Measurements on RbI (Fm-3m) find a highest zone-centre phonon of 76 cm⁻¹ (film, far-infrared transmission). B1 RbI was studied in DFT-PBEsol (remark: without LO-TO splitting), where its highest Γ-point phonon frequency equals 74 cm^-1.

Experiment gives Cs3Sb2Br9 (P-3m1) an optical gap of 2.66 eV (powder, exciton absorption peak). Cs3Sb2Br9 (P-3m1) (on the r2SCAN+rVV10 structure) was studied in B3LYP, where its theoretical smallest direct gap equals 2.85 eV.